Calculated properties

formula, space group, system, functional, remark, result, measured
W3MoTe8, Pmm2, "+3% biaxial strain in the (010) plane, other dimensions held", GGA-PBE, -, hole mass (harmonic mean over directions) 1.099 m_e, -
zirconium niobium oxide ZrNbO₄, #26, -, MACE-MPA-0 (machine-learned potential), -, volume 11.7 Å³/atom, -
cadmium cobalt oxide CdCo₃O₄, #156, -, GGA-PBE, not the ground state, formation energy -0.68 eV/atom, -
nickel tungsten antimonide Ni₂WSb, #225, -, PET-OMat-S (machine-learned potential), without LO-TO splitting, highest zone-center phonon frequency 157 cm-1, -
intermetallic CoCuAl₆, #187, -, LDA, -, formation energy -0.19 eV/atom, -
Br3 Li6 N1, #225, at p = 8 GPa, rSCAN, -, calculated band gap 3.04 eV, -
AlB2-type scandium diboride, -, -, LDA, -, volume 9.5 Å³/atom, volume 10.08 Å³/atom (diffraction)
β-Ge3N4, P63/m, +2% biaxial strain in the (0001) plane, GGA-PBE, -, "mean in-plane stress, positive in tension 7.372 GPa", -
HfOs₂ Laves phase, -, -, GGA-PBE, -, density of states within about 0.4 eV of the Fermi level 0.895 states/eV per atom, -
4H-carborundum, #186, relaxed from P63mc polymorph 1, MACE-MPA-0 (machine-learned potential), -, volume 10.6 Å³/atom, "SiC (51-layer polytype, R3m): volume 10.34 Å³/atom (diffraction)"
intermetallic In₂Sn, #225, with the lattice vectors of Mg₂Sn, GGA-PBEsol, without LO-TO splitting, highest zone-center phonon frequency 143 cm-1, -
C1 N3 V4, #221, -, RPBE, -, volume 8.9 Å³/atom, -